monoclinic Sn2Ge3Si7 in Cm, monoclinic, +1.5% [001] uniaxial strain / r²SCAN / cell parameter a 20.93 Å / b lattice parameter 3.947 Å / cell length c 6.694 Å / volumetric mass density 3.917 g/cm3 / average distance from each atom to its closest neighbor 2.428 Å / shortest Si–X distance (X in the first shell) 2.377 Å
monoclinic CdZn3S3Se in Cm, monoclinic, under biaxial strain of +0.8% in the (001) plane / PBE / cell parameter a 14.89 Å / b lattice parameter 4.002 Å / cell length c 6.883 Å / volumetric mass density 4.445 g/cm3 / average distance from each atom to its closest neighbor 2.399 Å / shortest Se–X distance (X in the first shell) 2.492 Å
rhombohedral GaAlO3 in R3m, rhombohedral / PBEsol / cell parameter a 3.076 Å / cell length c 17.54 Å / volumetric mass density 5.013 g/cm3 / average distance from each atom to its closest neighbor 1.888 Å / shortest O–X distance (X in the first shell) 1.776 Å / maximum distance from O to its first-shell neighbors 2.041 Å
Bi2AsSb3Se4Te5, 2D sheet / LDA / cell parameter a 4.090 Å / b lattice parameter 21.33 Å / average distance from each atom to its closest neighbor 2.870 Å / thickness between the outermost atoms 7.087 Å / shortest Se–X distance (X in the first shell) 2.761 Å / maximum distance from Se to its first-shell neighbors 3.059 Å
vacancy-ordered double perovskite cesium tin(IV) chloride / r²SCAN / cell parameter a 10.46 Å / volumetric mass density 3.462 g/cm3 / average distance from each atom to its closest neighbor 2.732 Å; vs measured: a = 10.372 Å (cubic vacancy-ordered perovskite, powder XRD)
CdH2O2 in P-3m1, +4.5% uniaxial strain along [11-20] / r2SCAN+rVV10 / cell parameter a 3.499 Å / cell length c 4.505 Å / volumetric mass density 4.937 g/cm3 / average distance from each atom to its closest neighbor 1.234 Å / shortest O–X distance (X in the first shell) 0.969 Å / maximum distance from O to its first-shell neighbors 0.969 Å; vs measured: unstrained CdH2O2 (hP3, P-3m1): a = 3.5 Å; unstrained CdH2O2 (trigonal, P-3m1): density 4790 kg/m³ (288 K)
trigonal HfTaAlC in P-3m1, trigonal, -1.2% [0001] uniaxial strain / PBE / cell parameter a 3.195 Å / cell length c 13.98 Å / volumetric mass density 10.71 g/cm3 / average distance from each atom to its closest neighbor 2.382 Å / shortest Al–X distance (X in the first shell) 2.868 Å / maximum distance from Al to its first-shell neighbors 3.195 Å
orthorhombic Sn5GeSi4 in Imm2, orthorhombic, under biaxial strain of -2% in the (001) plane / LDA / cell parameter a 4.146 Å / b lattice parameter 20.60 Å / cell length c 6.076 Å / volumetric mass density 4.984 g/cm3 / average distance from each atom to its closest neighbor 2.505 Å / shortest Sn–X distance (X in the first shell) 2.553 Å
hexagonal NaMo3Se3 in P63/m, hexagonal / PBE / cell parameter a 8.830 Å / cell length c 4.509 Å / volumetric mass density 5.974 g/cm3 / average distance from each atom to its closest neighbor 2.724 Å / shortest Na–X distance (X in the first shell) 3.274 Å / maximum distance from Na to its first-shell neighbors 3.661 Å; vs measured: a = 8.65 Å
monoclinic Sc4InGaN6 in C2/m, monoclinic / PBE / cell parameter a 16.43 Å / b lattice parameter 3.210 Å / cell length c 5.567 Å / volumetric mass density 5.389 g/cm3 / average distance from each atom to its closest neighbor 2.227 Å / interaxial angle β in the conventional cell 109.8 °
HfSnO4 in I41/a, at 8 GPa / r²SCAN / cell parameter a 5.012 Å / cell length c 10.36 Å / volumetric mass density 9.221 g/cm3 / average distance from each atom to its closest neighbor 1.995 Å / shortest Sn–X distance (X in the first shell) 1.973 Å / maximum distance from Sn to its first-shell neighbors 1.973 Å
orthorhombic Ag5In3Sb4 in Pmm2, orthorhombic / PBEsol / cell parameter a 4.118 Å / b lattice parameter 4.139 Å / cell length c 16.00 Å / volumetric mass density 8.347 g/cm3 / average distance from each atom to its closest neighbor 2.944 Å / shortest Ag–X distance (X in the first shell) 2.877 Å
hexagonal Zn4FeGaO7 in P63/mmc, hexagonal / PBE+U / cell parameter a 3.257 Å / cell length c 33.35 Å
orthorhombic Cr2NiCAs in Amm2, orthorhombic / PBE / cell parameter a 7.350 Å / b lattice parameter 2.926 Å / cell length c 10.48 Å
orthorhombic BaSrNiO3 in Imm2, orthorhombic, under 3 GPa pressure / PBEsol / cell parameter a 3.713 Å / b lattice parameter 3.808 Å / cell length c 12.56 Å / volumetric mass density 6.200 g/cm3 / average distance from each atom to its closest neighbor 2.113 Å / ⟨dNN⟩ (Ni site, 4-fold coordination) 1.903 Å
In3GaSe2S2 in P3m1, -1.5% biaxial strain in the (0001) plane / PBE+D3(BJ) / cell parameter a 3.827 Å / cell length c 16.46 Å / volumetric mass density 5.063 g/cm3 / average distance from each atom to its closest neighbor 2.539 Å / shortest Se–X distance (X in the first shell) 2.495 Å / maximum distance from Se to its first-shell neighbors 2.616 Å
SnSi3C2Ge2 in Pmm2 / PBEsol / cell parameter a 3.189 Å / b lattice parameter 3.782 Å / cell length c 10.79 Å / volumetric mass density 4.750 g/cm3 / average distance from each atom to its closest neighbor 2.070 Å / shortest Ge–X distance (X in the first shell) 2.356 Å
orthorhombic Zr2S3Te in Pmn21, orthorhombic, under biaxial strain of -2% in the (010) plane / rev-vdW-DF2 / cell parameter a 3.523 Å / b lattice parameter 13.22 Å / cell length c 6.154 Å / volumetric mass density 4.705 g/cm3 / average distance from each atom to its closest neighbor 2.571 Å / shortest Te–X distance (X in the first shell) 2.861 Å
tetragonal CsPb2Cl5 / PBEsol / cell parameter a 8.005 Å / cell length c 14.76 Å / volumetric mass density 5.087 g/cm3 / average distance from each atom to its closest neighbor 2.894 Å / shortest Pb–X distance (X in the first shell) 2.767 Å / maximum distance from Pb to its first-shell neighbors 3.134 Å; vs measured: a = 8.13, c = 14.767 Å (powder XRD)
orthorhombic PtPdSi2 in Pmn21, orthorhombic / r²SCAN / cell parameter a 3.547 Å / b lattice parameter 5.585 Å / cell length c 6.035 Å / volumetric mass density 9.934 g/cm3 / average distance from each atom to its closest neighbor 2.426 Å / shortest Si–X distance (X in the first shell) 2.415 Å
tetragonal BaSrHf2O6 in I-42m, tetragonal / PBE / cell parameter a 5.868 Å / cell length c 8.400 Å / volumetric mass density 7.782 g/cm3 / average distance from each atom to its closest neighbor 2.228 Å / shortest Hf–X distance (X in the first shell) 2.100 Å / maximum distance from Hf to its first-shell neighbors 2.101 Å
trigonal TaNbCN in P3m1, trigonal / PBE / cell parameter a 3.006 Å / cell length c 5.749 Å / volumetric mass density 11.07 g/cm3 / average distance from each atom to its closest neighbor 2.246 Å / shortest C–X distance (X in the first shell) 2.241 Å / maximum distance from C to its first-shell neighbors 2.245 Å
double perovskite barium iron molybdate, +0.75% [111] uniaxial strain / PBEsol / cell parameter a 8.054 Å / volumetric mass density 6.644 g/cm3 / average distance from each atom to its closest neighbor 2.139 Å / shortest Ba–X distance (X in the first shell) 2.839 Å / maximum distance from Ba to its first-shell neighbors 2.858 Å / mean transverse normal strain -0.182 %; vs measured: unstrained Ba2FeMoO6 (double perovskite, Fm-3m): a = 8.073 Å (polycrystal)
beta-Ge3N4 in P63/m / PBE / cell parameter a 8.157 Å / cell length c 3.124 Å / volumetric mass density 5.054 g/cm3 / average distance from each atom to its closest neighbor 1.860 Å / shortest Ge–X distance (X in the first shell) 1.858 Å / maximum distance from Ge to its first-shell neighbors 1.871 Å; vs measured: a = 8.028, c = 3.077 Å (β); Ge3N4 (phase not stated): density 5.25 g/cm³ (300 K)